Simulation summary

[MN15-L] Nb3Se4 (space group P63/m): calculated VBM–CBM gap = 0.00 eV; vs experiment: band gap = 0 eV (a metal, no gap)
[HSE06] MgZn3SeTe3 (space group Amm2): calculated VBM–CBM gap = 1.61 eV
[PBEsol+D3(BJ)] InGa2Al3N6 (space group P3m1, #156), (0001) biaxial strain, ε∥ = -2.25%, ε⊥ = 0: calculated VBM–CBM gap = 1.10 eV
[EV93] GaB3N2As2 (space group Pmm2, #25) (remark: doubtful: the gap is so narrow that the bands may be crossed or inverted): calculated VBM–CBM gap = 0.14 eV
[PBEsol] NdRh6Ge4 (space group P-6m2, #187) (remark: 4f levels left out): calculated VBM–CBM gap = 0.00 eV
[B3LYP] SrMoWS6 (space group C2/c, #15): calculated VBM–CBM gap = 1.60 eV
[r²SCAN] Mn2Fe5Co (space group P3m1, #156): calculated VBM–CBM gap = 0.00 eV
[r2SCANh] SrYLuF8 (space group C2/c): calculated VBM–CBM gap = 8.84 eV
[HSE06+D3] C24H20Si (space group P-421c, #114), (110) plane strained biaxially by +1%: calculated VBM–CBM gap = 5.08 eV
[HSE06] ordered Hf0.5Zr0.5As0.5P0.5 (space group P-6m2, #187): calculated VBM–CBM gap = 0.00 eV
[mBJ] Ag3AsSe3 (space group R3c), +1.5% biaxial strain in the (0001) plane: calculated VBM–CBM gap = 1.28 eV
[LDA] ordered Ga0.875Al0.125Te0.375Se0.625 (space group P3m1, #156), (0001) plane strained biaxially by -1.5%: calculated VBM–CBM gap = 0.67 eV
[PBEsol+D3(BJ)] C6F8O4 (space group P-1, #2), at p = 6 GPa: calculated VBM–CBM gap = 2.92 eV
[MGGAC] cubic K2TeBr6, uniaxial [001] strain of -2%: calculated VBM–CBM gap = 2.46 eV; vs experiment: unstrained K2TeBr6 (P21/c): optical gap = 2.17 eV (optical)
[LDA] CaCuO2 (space group Cmmm, #65), (010) plane strained biaxially by -1.5%: calculated VBM–CBM gap = 0.00 eV; vs experiment: unstrained CaCuO2 (P4/mmm): band gap = 1.5 eV
[GW (G₀W₀@HSE06)] C2Cl4N3P (space group Cmcm, #63): calculated VBM–CBM gap = 6.53 eV
[GW (G₀W₀@r2SCAN)] B2SbAs (space group Cm, #8), +3% [100] uniaxial strain, lateral dimensions fixed: calculated VBM–CBM gap = 1.20 eV
[LDA (VWN)] BiPTe3 (space group R3m): calculated VBM–CBM gap = 0.23 eV
[HSE12s] Lu3Sc3P2As3Sb (space group Cm, #8): calculated VBM–CBM gap = 0.00 eV
[r²SCAN] LiTaO3 (space group Pnma, #62), at p = 6 GPa: calculated VBM–CBM gap = 3.58 eV; vs experiment: LiTaO3 (R3c) at ambient pressure: band gap = 4.7 eV
[GW (G₀W₀@r2SCAN)] K2H2Te (space group C2/c, #15): calculated VBM–CBM gap = 5.26 eV
[PBEsol] Cs2KYBr6 (space group P4/mmm, #123), P4/mmm-ordered, unlike-pair fraction 33%: calculated VBM–CBM gap = 2.34 eV
[LAK] ordered Sc0.2Al0.8N (space group Immm, #71), (001) biaxial strain, ε∥ = -3.6%, ε⊥ = 0: calculated VBM–CBM gap = 2.14 eV; vs experiment: Sc0.2Al0.8N (alloy, P63mc): band gap = 5.0 eV (film, absorption edge from spectroscopic ellipsometry)
[DD-r2SCANH] dimorphite (As4S3) (space group Pnma, #62), (001) plane strained biaxially by -1% (remark: doubtful: the cell may not be fully relaxed): calculated VBM–CBM gap = 3.49 eV